Calculations on monoclinic Ba2AuSb2Cl (Pm, No. 6) with r2SCAN+rVV10 yield a magnetization M of 0.0 μ_B/atom.
With r2SCAN, we obtain for BaZnSi (P63/mmc) a mean atomic volume of 27 Å^3/atom. Measurements on it find a volume of 26.90 Å³/atom (diffraction).
Calculations on NaInO2 (R-3m) with r2SCAN yield a magnetization M of 0.0 μ_B/atom.
Calculations on hexagonal Ti4AlSiC2 (P-6m2, No. 187) with PBEsol yield a theoretical density of 4.29 g/cm^3 and a density of states at the Fermi level of 0.39 per eV per atom.
Calculations on cubic Fe3Pd (Fm-3m, No. 225) (double counting: fixed, kelvin: 600) with PBEsol+DMFT at 600 K with a fixed double counting, paramagnetic yield an Eg (DMFT, paramagnetic) of 0.0 eV, a largest PM-state long-lived site magnetic moment along one axis calculated with DMFT of 2.5 Bohr magnetons and a maximum root-mean-square z component of the instantaneous local moment in DMFT of 2.77 Bohr magnetons.
Calculations on LaCuC2 (Amm2) with r2SCAN+rVV10 yield a calculated VBM–CBM gap of 0.0 eV.
Calculations on cubic CuIn2 (Fm-3m, No. 225) with linear response in PBEsol yield an electron-phonon coupling strength of 0.31.
With r2SCAN+rVV10 with independent particles and HSE06's gap, at 589 nm, we obtain for orthorhombic ScCl2F (Immm, No. 71) a birefringence Δn at 589 nm for a photon energy below the direct gap of 0.242 and a refractive index at 589 nm (for photon energies below the direct gap) of 1.80.
Calculations on tetragonal Na2MgSiSe4 (I-42m, No. 121) with r2SCAN+rVV10 yield a mean atomic volume of 23 Å^3/atom.
Calculations on trigonal Pb2(BO3)I (P321, No. 150) with G0W0 from r2SCAN (with r2SCAN's spin-orbit coupling added) yield a calculated Eg^dir (G0W0+SOC) of 4.42 eV and a calculated ΔEg (direct minus fundamental, SOC-corrected G0W0) of 0.17 eV.
With r2SCAN, we obtain for rhombohedral SrCu2Al (R-3m, No. 166) a magnetization M of 0.0 μ_B/atom.
Calculations on cubic Y3Au3Bi2Sb2 (I2_13, No. 199) with a learned potential, quasi-harmonic to first order, on a structure that the potential relaxed and DFT didn't yield a direction-averaged linear CTE at 300 K (MLIP) of 11.8 ppm/°C, a linear thermal expansivity α averaged over 300–1000 K with a machine-learned force field of 12.0 ppm/°C, a Grüneisen γ (300 K, ML potential) of 1.89, a MLIP-predicted isochoric thermal pressure coefficient at 300 K of 3.15 MPa/K, a linear thermal expansion coefficient along the a axis at 300 K from a machine-learning potential of 11.8 ppm/°C and a linear thermal expansion coefficient along the b axis at 300 K from a machine-learned potential of 11.8 ppm/°C.
With r2SCAN+rVV10, we obtain for Li2WO3(TeO3) (P3) a maximum zone-center phonon frequency without the nonanalytic correction of 931 1/cm, a wavenumber of the most intense Raman band in the 120–400 cm⁻¹ region of 365 1/cm, a differential Raman cross-section per unit volume of the most intense peak between 120 and 400 cm⁻¹ of 509.6 10⁻⁹ per cm and steradian, a Raman efficiency summed over all non-longitudinal modes between 120 and 400 cm⁻¹ of 2350.8 10⁻⁹ per cm and steradian and a peak area of the strongest Raman mode in the 120–400 cm⁻¹ region normalized to the area of the entire spectrum of 13 %.
With r2SCAN+D4, we obtain for orthorhombic germanium(II) iodide (Pnma, No. 62) a mean atomic volume of 38 Å^3/atom. When GeI2 (P-6m2) is measured, the volume is 32.94 Å³/atom (diffraction).
With HSE06, we obtain for triclinic NaNbSi2O7·3H2O (P1, No. 1) a calculated Eg (direct) of 5.23 eV.
With r2SCAN, we obtain for iridarsenite (iridium diarsenide) (temperature: 300) a κL along the highest-κ direction at 300 K (r2SCAN, BTE) of 30.45 W/m-K, a lowest principal lattice thermal conductivity at 300 K from the phonon Boltzmann equation with r2SCAN force constants of 26.72 W/m-K, a κL,max/κL,min at 300 K (r2SCAN, BTE) of 1.14, an average lattice thermal conductivity κL at 300 K without isotope scattering (Boltzmann transport equation, r2SCAN) of 29.34 W/m-K, a mean fractional phonon linewidth at T = 300 K from r²SCAN Boltzmann transport calculations of 0.2 % and a wave-like tunneling fraction of the lattice thermal conductivity at 300 K from the Boltzmann transport equation with r2SCAN of 0.0 %.
Calculations on orthorhombic tin diiodide (Pmmn, No. 59) with r2SCAN, averaged at 300 K yield an average hole effective mass of 0.45 m_e.
With r2SCAN+rVV10, we obtain for TiP2S7 (C2) a ΔHf of -0.6 eV per atom.
With r2SCAN+rVV10, we obtain for monoclinic NbMoO5Cl (Pm, No. 6) a theoretical density of 4.05 g/cm^3, a formation energy with respect to competing phases of 48 meV per atom and a cohesive energy of 5.79 eV per atom.
Calculations on cubic LiMgZnGa (F-43m, No. 216) with r2SCAN yield a mean atomic volume of 16 Å^3/atom.
With HSE06, we obtain for monoclinic Zn2As3Br (Cc, No. 9) a magnetization M of 0.0 μ_B/atom.
Calculations on trigonal Sc5S4 (P-3m1, No. 164) with PBEsol yield a ΔHf of -1.8 eV per atom.
With r2SCAN, we obtain for tetragonal Cs4(N3)3Br (P4/mbm, No. 127) a theoretical density of 3.58 g/cm^3, a formation energy with respect to competing phases of 1 meV per atom and a cohesive energy of 3.82 eV per atom.
Calculations on rhombohedral CsSiBr3 (R3m, No. 160) with G0W0 from r2SCAN (with r2SCAN's spin-orbit coupling added) yield a calculated Eg^dir (G0W0+SOC) of 2.15 eV and a calculated ΔEg (direct minus fundamental, SOC-corrected G0W0) of 0.00 eV.
Calculations on cubic potassium manganese trichloride (Pm-3m, No. 221) with r2SCAN+U+rVV10, averaged at 300 K yield an average hole effective mass of 2.50 m_e.
With r2SCAN, we obtain for tetragonal LiThGeAs (P4/nmm, No. 129) a theoretical density of 7.55 g/cm^3, a formation energy with respect to competing phases of 25 meV per atom, a cohesive energy of 4.55 eV per atom and a density of states at the Fermi level of 0.16 per eV per atom.
With r2SCAN+rVV10, we obtain for tetragonal CsAuO (I4/mmm, No. 139) a bulk modulus of 30 GPa.
Calculations on KBaAlF6 (P3m1) with PBEsol, harmonic yield a lowest non-acoustic phonon frequency at Γ using the PBEsol functional (negative values denote imaginary modes) of 95 1/cm, a GGA-PBEsol frequency of the top Gamma-point phonon excluding the LO shift of 568 1/cm, a min ωph(q) over cell-doubling q (PBEsol, < 0 if imaginary) of 59 1/cm, a PBEsol frequency of the most unstable phonon mode (negative, or 0 if no mode is unstable) of 0 1/cm, a maximum phonon frequency (PBEsol) of 650 1/cm and a ⟨ωph⟩ from PBEsol of 266 1/cm.
With PBEsol, we obtain for triclinic K4Ge2SiTe6 (P1, No. 1) a ΔHf of -0.6 eV per atom.
With HSE06, we obtain for monoclinic Hg2OCl (C2/m, No. 12) a calculated VBM–CBM gap of 2.4 eV.
With r2SCAN+rVV10, we obtain for Sn2P2S6 (Pc) a mean atomic volume of 23 Å^3/atom. In experiments on Sn2P2S6 (Pc), the volume is 22.86 Å³/atom (diffraction).
With r2SCAN, we obtain for rhombohedral La3Zn4I (R-3m, No. 166) a ΔHf of -0.6 eV per atom.